crystal  space group  case  lab value  method  remark  result
Hg2SnGeAs3P  P1  -  -  r2SCAN meta-GGA  -  mean atomic volume 26.1 Å^3/atom
Sn2InPtBa  Imm2  -  -  DFT (PBEsol)  -  enthalpy of formation -0.70 eV atom⁻¹
MgSeO4  I-4  +1.5% biaxial strain in the (001) plane  -  MS0  -  strain energy per atom 0.166 meV atom⁻¹; ⟨σ∥⟩ (tension positive) 0.237 GPa
MoV2O8  Cmm2  -  a = 3.62, b = 19.4, c = 4.13 Å (diffraction, on the paper's own axes)  r2SCAN meta-GGA  -  unit cell dimension a 3.641 Å; unit-cell parameter b 19.15 Å; lattice constant c 4.145 Å; crystallographic density Dx 3.745 g/cc; avg. NN distance rNN 1.719 Å; shortest bond length from V to its first coordination sphere 1.580 Å
BaSrAgAuO4  P-1  -  -  r2SCAN+D4  doubtful  relative permittivity εr (electronic contribution, averaged over directions) 7.226; n∞ (orientational average) 2.688
CuNiMg2  Fm-3m  -  -  r2SCAN meta-GGA  -  elastic stiffness constant C44 72.49 GPa; Voigt-Reuss-Hill Poisson ratio ν_VRH 0.299; polycrystalline longitudinal sound velocity 5.374 km/s; vt (polycrystal) 2.879 km/s; Debye temperature from elastic constants 393.6 K
AuCuBa2O4  P4/mmm  -  -  r2SCAN meta-GGA  doubtful  average DOS within approximately ±0.2 eV of the Fermi level 0.487 states/eV per atom
normal spinel SnMg2O4  Fd-3m  -  -  PBEsol+D3(BJ)  -  mean atomic volume 11.1 Å^3/atom
PbSnNb10  C2/m  -1.5% uniaxial strain parallel to [100]  -  HSE06 hybrid DFT  -  calculated E_gap 0.00 eV
PtMo  Pmma  uniaxially strained by +1% along [001], zero transverse strain  -  DFT (PBEsol)  without LO-TO splitting  highest Γ-point phonon frequency 219 cm^-1
InAuPd2  P4/mmm  -  -  HISS  -  elastic stiffness constant C33 200.6 GPa; elastic stiffness constant C44 76.09 GPa; Voigt-Reuss-Hill Poisson ratio ν_VRH 0.334; polycrystalline longitudinal sound velocity 4.122 km/s; vt (polycrystal) 2.060 km/s; Debye temperature from elastic constants 270.0 K
CaKRbH4  I4mm  strained +3.6% in shear between [001] and [100]  -  r2SCAN meta-GGA  without LO-TO splitting  highest Γ-point phonon frequency 1211 cm^-1
Ge2SeS  Cm  -  -  DFT-LDA  -  highest Γ-point phonon frequency of the simulation cell 310.0 cm^-1
MgCa3Se4  Imm2  -  -  r2SCAN meta-GGA  doubtful: the cell and its end members may not have kept one structure  mixing enthalpy with respect to P63mc MgSe and P63mc CaSe 42.25 meV atom⁻¹
ZrHfFe2Mn2Si4  C222  strained +5.4% in shear between [010] and [001]  -  DFT (PBEsol)  -  lowest Γ-point phonon frequency excluding acoustic modes (imaginary reported as negative) 98.19 cm^-1
RhTi3  Fm-3m  -  -  LAK  not the ground state; doubtful: the cells may be in different spin or electronic states, so their differences needn't come from the stated change  average DOS within approximately ±0.2 eV of the Fermi level 0.535 states/eV per atom; average band velocity magnitude at EF 2.165 10⁵ m/s